First-principles data

At the optB88-vdW level, trigonal Ni7Sn2Si2 (space group P3m1, no. 156) (superlattice period 4 + 4) shows a N(E) within ~0.4 eV of E_F of 0.563 states/eV per atom.
When AlYO3 (P63/mmc) is measured, the volume is 12.34 Å³/atom (diffraction). According to GGA-PBEsol, AlYO3 (space group R-3c) has a volume per atom of 10.1 Å³/atom.
According to optB86b-vdW, orthorhombic Li2Al3Ag3 (space group Pmmm, no. 47) (superlattice period 1 + 1) has a N(E) within ~0.4 eV of E_F of 0.236 states/eV per atom.
At the PBE+D3(BJ) level, a 2D sheet of SbGaSe2S (bilayer, one layer rotated by 180°, Se directly above S) (remark: doubtful) shows a valence band maximum below the vacuum level of 5.37 eV.
In experiments on BaZrO3 (Pm-3m), the band gap is 5.0 eV (perovskite, powder, optical spectroscopy). According to PBEsol+SOC, cubic BaZrO3 (space group Pm-3m) has a computed E_g of 3.10 eV.
According to GGA-PBE, tetragonal WGeSi (space group I4mm, no. 107) has a N(E) within ~0.4 eV of E_F of 0.211 states/eV per atom.
At the GGA-PBE level, TiGaAl2As4 (space group P-4m2) (remark: doubtful) shows a N(E) within ~0.4 eV of E_F of 0.398 states/eV per atom and a spin polarisation near the Fermi level of 79.58 %.
At the LDA level, orthorhombic Sc2AlN3 (space group Immm, no. 71) shows a hole effective mass m_h* harmonically averaged over directions of 0.388 m₀.
At the r²SCAN level, monoclinic Ta2Mo2CN (space group P2/m, no. 10) shows a volume per atom of 13.0 Å³/atom.
According to GGA-PBEsol, hexagonal Mg2AuAgCd2 (space group P-6m2, no. 187) has a computed E_g of 0.00 eV.
According to rev-vdW-DF2, monoclinic SnPtSe2S2 (space group Cm, no. 8) (superlattice period 1 + 1) has a volume per atom of 22.5 Å³/atom.
At the HSE level, hexagonal Fe2SbTe (space group P-6m2, no. 187) shows a net magnetic moment μ of 1.12 μ_B/atom.
At the HSE level, a 2D sheet of BSb (2L, θ = 180°, Sb-over-hollow registry) shows a computed E_g of 0.00 eV.
At the MACE-MPA-0 (machine-learned potential) level, orthorhombic Mg2Zn2SSe2Te (space group Fmm2, no. 42) (superlattice period 1 + 1) shows a formation enthalpy of -0.92 eV/atom.
At the GGA-PBEsol level, H2Cd2O2BrCl (space group P3m1) (3 + 3 superlattice) shows a formation enthalpy of -1.11 eV/atom.
According to RPBE, a sheet of Ge2SbBiSe5 (two layers, turned 180°, Se over Sb) has a computed E_g of 0.42 eV.
According to GGA-PBE, monoclinic LaSiGe (space group P2/c, no. 13) (superlattice period 2 + 2) has a volume per atom of 23.0 Å³/atom.
At the LDA level, triclinic CoCuAs4 (space group P-1, no. 2) shows a volume per atom of 16.6 Å³/atom.
At the GGA-PBEsol level, AlGaPAs (space group Pmm2) (1 + 1 superlattice) shows a hole effective mass m_h* harmonically averaged over directions of 0.210 m₀.
At the LDA level, a 2D sheet of SnS2 (two monolayers in the same orientation, sulfur above sulfur) shows an electron affinity χ of 5.47 eV.
At the GGA-PBE level, Bi4O4TeS (space group P4/nmm) (2 + 2 superlattice) shows a formation enthalpy of -0.92 eV/atom.
At the GGA-PBEsol level, orthorhombic Pt2Pd3 (space group Immm, no. 71) (remark: doubtful: it includes the strain energy of another functional's geometry) shows a formation enthalpy of 0.00 eV/atom.
At the GGA-PBE level, orthorhombic SnHfO4 (space group Cmmm, no. 65) shows an a-axis lattice constant of 6.847 Å, a cell length b of 6.897 Å, a cell length c of 3.223 Å, a density of 7.882 g/cm3, an average distance from each atom to its closest neighbor of 2.093 Å and an average distance from Sn to its 6 nearest neighbors of 2.100 Å.
At the AM05 level, trigonal ordered ZnSe0.5S0.5 (space group P3m1, no. 156) (superlattice period 2 + 2) shows an electron effective mass of 0.14 m₀.